DFT results

Formula & Space group & Case & Functional & Remark & Volume [Å³ per atom] & lab value \\
\hline
double perovskite LiLa$_2$RuO$_6$ & - & -2.4% biaxial strain in the (001) plane & r2SCAN meta-GGA & - & 11.9 & unstrained LiLa2RuO6 (P21/c): volume = 12.20 Å³/atom (diffraction) \\
PtTe2 & P-3m1 & -2% biaxial strain in the (0001) plane & DFT-LDA & doubtful: it relaxed to a cell whose proportions differ from the given one's by over 8% & 23.5 & unstrained PtTe2 (P-3m1): volume = 24.43 Å³/atom (diffraction) \\